hexagonal FeGe (space group P6/mmm); HSE06 hybrid DFT; enthalpy of formation 0.00 eV/atom
B3 beryllium sulfide, at the r2SCAN geometry; r²SCAN0; theoretical minimum direct band gap 7.90 eV
zircon-type neodymium vanadate; r²SCANh; highest phonon frequency as q → 0 including the nonanalytic term 974 cm^-1
Fe2Mo3O8 (space group P63mc), on the r2SCAN+U structure; HISS; theoretical E_gap 2.95 eV [experiment: band gap 1.08 eV (300 K, ellipsometry)]
B27 iron monoboride; vdW-DF2; enthalpy of formation -0.17 eV/atom [experiment: formation enthalpy -71.13 kJ/mol (298 K)]
paraelectric antimony sulfoiodide; HSE06+D3; shear modulus of a randomly oriented polycrystal 16.4 GPa; isotropic Young's modulus 40.5 GPa; Poisson's ratio (polycrystalline average) 0.237; elastic stiffness constant C11 41.8 GPa; elastic stiffness constant C12 13.7 GPa; elastic stiffness constant C13 9.8 GPa
cubic ruthenium diselenide; AM05; V/N 17.2 Å³/atom [experiment: volume 17.41 Å³/atom (diffraction)]
rock-salt RbCl (space group Fm-3m); r²SCAN0; electronic dielectric constant 2.19 [experiment: electronic permittivity 2.18 (rock-salt, 300 K)]